{"compound": "monoclinic MgSiO3", "space_group": "C2/m", "method": "PET-MAD-S 1.6 (machine-learned potential)", "remark": "without LO-TO splitting", "highest optical phonon frequency at Γ [cm^-1]": 1030, "lab value": "MgSiO3 (R-3): highest zone-centre phonon 802 cm⁻¹ (powder, 293 K, Raman spectroscopy)"}
{"compound": "orthorhombic Al4PAs3", "space_group": "Amm2", "system": "at 2 GPa", "method": "PBEsol", "remark": "without LO-TO splitting", "highest optical phonon frequency at Γ [cm^-1]": 414}